DFT (PBEsol) predicts that Nd2FeNiO6 [P4/mmm] has a density of states within about 0.2 eV of the Fermi level of 1.851 states/eV per atom, a spin polarisation near the Fermi level of 65.52 % and a largest spin moment on one atom of 2.938 μB.
rVV10 gives C6H12Cl2HgN4Te3 [#2] a calculated band gap of 1.4 eV.
DFT (r2SCAN) predicts that MoN [#62] (-2.4% strain applied along the [001] axis) has a density of states within about 0.2 eV of the Fermi level of 0.373 states/eV per atom, an energy relative to the unstrained cell of 8.057 meV/atom and a uniaxial stress, positive in tension of -10.59 GPa.
hybrid DFT (HSE06) predicts that Sr3Fe2SnS9 [P-3m1] (remark: doubtful: it includes the strain energy of another functional's geometry) has an energy of formation of -0.8 eV per atom.
HSE06+D3 gives C28H30O2S2 [P-1] (at 2 GPa) a calculated band gap of 1.3 eV.
r2SCAN+D3(BJ) gives Pt2Ta2HfS10 [#12] (biaxially strained by +4.5% in the (001) plane, cell otherwise fixed) a density of states within about 0.4 eV of the Fermi level of 0.344 states/eV per atom, an energy relative to the unstrained cell of 27.92 meV/atom and a mean in-plane stress, positive in tension of 4.555 GPa.
HSE06+D3 predicts that PN2F5 [#71] has a calculated smallest direct gap of 9.294 eV.
r2SCAN+D3(BJ) predicts that AlLaCl6 [#5] has a volume of 28 Å³ per atom.
DFT (r2SCAN) gives Ge3Sn [#225] a volume of 21 Å³ per atom.
DFT (PBEsol) predicts that InTlTi6N2 [#123] (remark: doubtful: the average over energy may be far from the value at the Fermi level itself, and can even change the other way) has a density of states within about 0.2 eV of the Fermi level of 1.054 states/eV per atom.
DFT (PBEsol) gives ZnAg2IrSc4 [#166] a density of states within about 0.2 eV of the Fermi level of 0.707 states/eV per atom.
DFT (r2SCAN) predicts that BiPd2SbAs2 [#4] has an energy of formation of -0.3 eV per atom.
DFT-LDA predicts that TiN [#187] (lattice fixed to that of MoN) has a net moment of 0.0 μB per atom.
DFT-LDA predicts that PbFBr [P4/nmm] (remark: doubtful: it includes the strain energy of another functional's geometry) has an energy relative to the Cmcm structure of -83.89 meV/atom.
DFT (PBEsol) gives USi2 [#191] (remark: doubtful: the cell's symmetry or starting geometry may have kept it from a lower structure) a volume of 16 Å³ per atom. When USi2 (I41/amd) is measured, the volume is 18.14 Å³/atom (diffraction).
DD-RSH-CAM gives Al2SSe2 [#9] a calculated band gap of 4.2 eV.